Computed values

According to r2SCAN, a 2D sheet of orthorhombic Ge2NBr [Pmn2_1] (2-layer slab) has an ionization potential of 5.68 eV.
At the SevenNet-l3i5 (machine-learned potential) level, a 2D sheet of trigonal VS2 [P-3m1] (1L) (remark: doubtful: it includes the strain energy of another functional's geometry) shows an energy of formation of -0.85 eV per atom.
According to PBE+D3, aluminum-site mercury (HgAl) in orthorhombic AlBN2 [Pmc2_1] (25% Hg doping) has a net spin moment of the cell of 0.996 μB and a largest spin moment on one atom of 0.344 μB.
At the LDA level, a monoclinic Pb6S3SeTe2(110) slab [P2/m] (d_slab = 7.6 Å) shows a theoretical band gap of 0.67 eV.
According to PBE, nickel-site silver (AgNi) in orthorhombic NiB [Cmcm] (1 out of 12) (remark: doubtful: it includes the strain energy of another functional's geometry) has a substitution energy of 3.08 eV.
According to HSE06@PBE, a monoclinic ordered In0.5Al0.5GaS3(010) slab [Cm] (d_slab = 7.4 Å) has an electron affinity of 4.35 eV.
According to LDA, a 2D sheet of rhombohedral PtNiS2 [R3m] (1L) has an energy of formation of -0.31 eV per atom.
At the PET-OMat-S (machine-learned potential) level, C15 MgCu2 shows a volume of 14.4 Å³ per atom. Experiment gives it a volume of 14.42 Å³/atom (diffraction).
According to r2SCAN, carbon-site silicon (SiC) in Hf2InC MAX phase [P6_3/mmc] (1 out of 8) has a density of states within about 0.4 eV of the Fermi level of 0.284 states/eV per atom.
At the PBE level, the (010) surface of RhSi [P21/c] (9.2 Å film) shows a mean distance to the nearest neighbour of 2.389 Å, a distance between the film's outermost nuclei of 7.509 Å and a shortest distance between two atoms of 2.332 Å.
At the PBEsol level, a neutral Ti-on-Ir antisite in TiIrO4 [Cmmm] (24-atom cell) shows a mean outward shift of the defect site's first shell of neighbours of -0.016 Å and a largest shift of a host atom of 0.057 Å.
According to PBE, cubic ordered LiBr0.25Cl0.75 [Pm-3m] has an energy of mixing from LiBr and LiCl in the Fm-3m structure of 12.76 meV/atom.
According to PBE0@PBE, the (111) surface of Mg3P2 [Pn-3m] (7.0 Å film) has an electron affinity of 2.20 eV.
At the LDA level, a 2D sheet of 1T-TiSe2 (2-layer slab) shows a work function of 5.62 eV.
According to LDA, a hexagonal VMoN2(11-20) slab [P6_3/mmc] (d_slab = 6.9 Å) has a density of states within about 0.2 eV of the Fermi level of 0.611 states/eV per atom.
At the PBEsol level, neutral hydrogen at an interstitial site (H(i)) in orthorhombic ordered Hf0.75Zr0.25O2 [Pmm2] (24 atoms/cell) shows a theoretical widest gap near the Fermi level of 3.829 eV and a theoretical gap between filled and empty levels of 0.000 eV.
According to PW91, a monoclinic ordered ZrSi0.5Ge0.5(010) slab [P2_1/m] (d_slab = 3.9 Å) has a density of states within about 0.2 eV of the Fermi level of 0.698 states/eV per atom.
According to HSE06, an anticotunnite Na2S(010) slab (d_slab = 8.6 Å) has an electron affinity of 1.85 eV.
According to PBE+D3(BJ), a sheet of CaH2O2 [P-3m1] (1 layer) has a hole mass (harmonic mean over directions) of 1.312 m_e.
According to HSE06@PBE, a monoclinic NaSb(001) slab [P2_1/c] (d_slab = 16.7 Å) has a theoretical smallest direct gap of 1.214 eV. Experiment gives bulk NaSb (monoclinic, P21/c) a band gap of 0.8 eV (approximate).
At the PBE level, a rhombohedral Rh2O3(0001) slab [R-3c] (d_slab = 4.7 Å) shows a mean distance to the nearest neighbour of 1.953 Å, a distance between the film's outermost nuclei of 2.464 Å and a shortest distance between two atoms of 1.932 Å.
At the PBE level, neutral hydrogen at an interstitial site (H(i)) in A15 Nb3Pb (32 atoms/cell) (remark: doubtful) shows a density of states within about 0.4 eV of the Fermi level of 0.954 states/eV per atom.
At the PET-OMat-S (machine-learned potential) level, trigonal Al2Ga3BN6 [P3m1] shows an energy of formation of -0.81 eV per atom.
At the SevenNet-l3i5 (machine-learned potential) level, monoclinic ordered GaP0.8As0.2 [Cm] (remark: without LO-TO splitting) shows a top optical phonon of 330 cm⁻¹.
According to PBEsol, SnGeO4 [Pmmm] has a bulk modulus of 204 GPa.
According to PBE, tetragonal NaLiPtH4 [I-4m2] has a mean electron mass of 0.55 electron masses.
At the PBE+D3 level, a rhombohedral ordered Ga0.5In0.5N(11-20) slab [R-3m] (d_slab = 9.5 Å) (remark: doubtful: it includes the strain energy of another functional's geometry) shows a surface energy of 1.80 J/m².
According to PBE, an orthorhombic TiMo(100) slab [Cmmm] (d_slab = 9.5 Å) has a work function of 3.65 eV.
At the rSCAN level, tungsten-site chromium (CrW) in trigonal NbWS2Se2 [P3m1] (1 out of 4) (remark: doubtful) shows a density of states within about 0.4 eV of the Fermi level of 0.377 states/eV per atom.
According to EAM (force field), rhombohedral WMo6 [R-3] has a shear modulus (Hill average) of 129.4 GPa, a Young's modulus (Hill average) of 336.0 GPa, an elastic constant C11 of 444.6 GPa, an elastic constant C12 of 188.7 GPa, an elastic constant C13 of 196.8 GPa and an elastic constant C33 of 439.0 GPa.
According to SevenNet-l3i5 (machine-learned potential), HfTiGe2O8 [I-4m2] has a volume of 11.3 Å³ per atom.
According to r2SCAN, the (010) surface of Hf3ZrCN [Amm2] (15.1 Å film) has a work function of 3.46 eV.